DFT results

Crystal	Symmetry	Case	Theory	Remark	Result	lab value
SrYScTe4	P2/m	-	SevenNet-0 (machine-learned potential)	-	transverse speed of sound in a polycrystal 1.775 km/s; elastic Debye temperature 177.2 K	-
LaRu2GeP	I4mm	(001) biaxial strain, ε = +1%	PBEsol	-	lowest optical phonon at the zone centre (negative if imaginary) 112.9 cm⁻¹	-
MgAlAsO	Pca21	-	optPBE-vdW	-	hole mass (harmonic mean over directions) 1.039 m_e	-
SrCaPI	R3m	on the lattice of SrCaAsI	HSE06	-	theoretical band gap 2.6 eV	-
La3Y2LuSe3S3	Cm	-	HSE06	-	density of states within about 0.4 eV of the Fermi level 0.346 states/eV per atom; energy of mixing from LaYSeS and LaLuSeS in the R3m structure 0.896 meV/atom	-
TlSiP	R3m	-	PET-MAD-S 1.6 (machine-learned potential)	-	energy of formation 0.1 eV per atom	-
CsScS2	R-3m	-	LDA	doubtful: it includes the strain energy of another functional's geometry	energy of formation -1.9 eV per atom	-
ordered ZnS0.5Te0.5	P3m1	(11-20) biaxial strain, ε = +1.2%	HISS	-	theoretical band gap 1.4 eV	unstrained ZnS0.5Te0.5 (alloy): band gap = 2.36 eV
ordered HgS0.8Te0.2	P3m1	-	Stillinger-Weber (force field)	without LO-TO splitting	top optical phonon 344 cm⁻¹	-
Mg4HgO5	I4/m	-	r²SCAN	doubtful	hole mass (harmonic mean over directions) 1.832 m_e	-
CsCl-type VRu	-	under uniaxial strain of +3% in the [111] direction	optB88-vdW	-	volume 14 Å³ per atom	unstrained VRu (Pm-3m): volume = 13.37 Å³/atom (diffraction)
TaNiCo4	F-43m	-	EAM (force field)	-	shear modulus (Hill average) 65.28 GPa; Young's modulus (Hill average) 174.5 GPa; elastic constant C11 241.9 GPa; elastic constant C12 146.2 GPa; elastic constant C44 80.39 GPa; Poisson's ratio (Hill average) 0.337	-
fluorite-type AuIn2	-	[111] axis strained by +1.6%, remaining dimensions unchanged	LDA	-	density of states within about 0.2 eV of the Fermi level 0.342 states/eV per atom; mean Fermi velocity 11.63 10⁵ m/s	-
Mg3Sc4Hf	P4/mmm	-	r²SCAN	-	resistivity from phonons at 300 K (in the basal plane) 35.61 μΩ cm; resistivity from phonons at 300 K (along c) 125.3 μΩ cm; electron-phonon coupling constant λ 0.429; electrons' mean free path at 300 K 5.141 nm	-
SiAsH	R3m	-	r2SCANh	-	theoretical smallest direct gap 3.600 eV	-
RuSn2	I4/mcm	(110) biaxial strain, ε = +2%	PBEsol	-	density of states within about 0.2 eV of the Fermi level 0.645 states/eV per atom; energy relative to the unstrained cell 11.22 meV/atom; mean in-plane stress, positive in tension 4.417 GPa	-